Calculated properties

Ti4Ge2SnPb (P2/m, #10) was studied in MACE-MPA-0 (machine-learned potential), where its volume equals 19.2 Å3/atom.

Within N12, SrZnBiF (P4/nmm, #129) (+1% (001) biaxial strain) is found to have a volume of 22.6 Å3/atom.

Within r²SCAN+D3(BJ), InGa3Tl4Se8 (P3m1, #156) (+0.5% (0001) biaxial strain) is found to have a volume of 28.3 Å3/atom.

Within r2SCAN, Mg4Zr4CuPd7 (Cm, #8) is found to have a volume of 17.7 Å3/atom.

Within r2SCAN, Ru2Co2Ni (I4mm) (remark: doubtful) is found to have a volume of 12.0 Å3/atom.

vanadium(III) fluoride (VF3) (Pm-3m, #221) (moments aligned in the same direction) was studied in LDA, where its volume equals 13.6 Å3/atom. Experiment gives VF3 (R-3c) a volume of 12.95 Å³/atom (diffraction).

C2Sb2O6S2 (C2/c, #15) (under 6 GPa) was studied in rVV10, where its volume equals 14.8 Å3/atom.

Within MACE-MPA-0 (machine-learned potential), Ba3WO6 (Fm-3m) (at 10 GPa) is found to have a volume of 16.6 Å3/atom.